1. potassium silver chromium oxide (K2Ag4Cr3O12) (P1, no. 1): r²SCAN+U calculated direct band gap 1.60 eV
2. NaGaO2 (Pna21): r2SCAN calculated direct band gap 3.56 eV
3. bismuth scandium selenide (BiScSe3) (P2/m, no. 10): HSE06 calculated direct band gap 1.90 eV
4. iron oxyfluoride (Pca2_1, no. 29): HSE06 calculated direct band gap 4.07 eV
5. Li2CuN (C2/m): HSE06 calculated direct band gap 1.35 eV, density 3.57 g/cm³, energy above the lowest-energy combination of other phases 13 meV atom⁻¹
6. magnesium pyrosulfate (C2, no. 5): HSE06 calculated direct band gap 7.61 eV, density 2.39 g/cm³, energy above the lowest-energy combination of other phases 41 meV atom⁻¹
7. TlInO2 (P63/mmc): r2SCAN calculated direct band gap 1.46 eV
8. potassium copper chloride (KCuCl2) (I-42d, no. 122): PBE calculated direct band gap 1.29 eV
9. cesium copper thorium selenide (CsCuThSe3) (Cmcm, no. 63): PBE calculated direct band gap 1.76 eV
10. VBiI5Br (P1, no. 1): r²SCAN+rVV10 calculated direct band gap 0.57 eV
11. scheelite strontium tungstate: HSE06 calculated direct band gap 6.07 eV
12. rubidium hexachlorotechnetate(IV) (Fm-3m, no. 225): HSE06 calculated direct band gap 3.31 eV
13. BaAl2S4 (Ama2): HSE06 calculated direct band gap 4.75 eV [measured: BaAl2S4 (cubic, Pa-3): band gap = 4.1 eV]
14. bismuth selenoiodide (Pnma, no. 62): HSE06 calculated direct band gap 2.22 eV [measured: BiSeI (Pnma): smallest direct gap = 1.39 eV (film, room-temperature photoluminescence peak)]
15. 8H-zinc sulfide: PBE calculated direct band gap 2.03 eV [measured: band gap = 3.83 eV (8H)]
16. rubidium sodium molybdenum oxide (Rb3NaMo2O8) (P-3m1, no. 164): HSE06 calculated direct band gap 6.28 eV, density 3.75 g/cm³, energy above the lowest-energy combination of other phases -2 meV atom⁻¹ [measured: optical gap = 4.84 eV (UV-vis-NIR diffuse reflectance edge)]